half-Heusler TiCoSb, (111) biaxial strain, ε_∥ = +2.4%, ε_⊥ = 0; PBE; calculated smallest direct gap 1.556 eV
cesium indium bismuth fluoride Cs2InBiF6 in Fm-3m, cubic; HSE06; calculated smallest direct gap 2.703 eV
gallium indium oxide GaInO3 in R-3, rhombohedral; HSEsol; calculated smallest direct gap 3.473 eV; vs expt.: GaInO3 (β-Ga2O3 type, C2/m): band gap = 3.3 eV (approximate)
ordered Sn0.2Si0.8C in P3m1, trigonal, -1% strain applied along the [0001] axis; HSE06@PBE; calculated smallest direct gap 3.596 eV
ordered Sn0.5Si0.5O2 in P21, monoclinic, -1.5% strain applied along the [001] axis; HSE06@PBE; calculated smallest direct gap 5.002 eV
HfSnO4 in Pmc21, on the lattice of HfTiO4; PBEsol; calculated smallest direct gap 2.750 eV
strontium magnesium tungsten oxide Sr2MgWO6 in I4/m, tetragonal, P = 20 GPa; PBEsol; calculated smallest direct gap 3.231 eV; vs expt.: Sr2MgWO6 (I4/m) at ambient pressure: optical gap = 3.6 eV (onset of absorption, approximate)
gamma-Si3N4; HSE06@PBE; calculated smallest direct gap 4.766 eV; vs expt.: band gap = 5.05 eV (γ, spinel)
MgZnO2 in P4/mmm, +3% biaxial strain in the (001) plane, other dimensions held; HSE06@PBE; calculated smallest direct gap 3.684 eV; vs expt.: MgZnO2 (alloy, P63mc): band gap = 4.5 eV (film)
B2NP in P3m1, trigonal, +1% strain applied along the [0001] axis; GW (G0W0@PBE); calculated smallest direct gap 1.759 eV
SiGe7 in P-43m, -0.8% biaxial strain in the (111) plane; r2SCAN; calculated smallest direct gap 0.772 eV
barium lanthanum tantalum oxide Ba2LaTaO6 in R-3, rhombohedral, -2.25% strain applied along the [0001] axis; PBE; calculated smallest direct gap 3.715 eV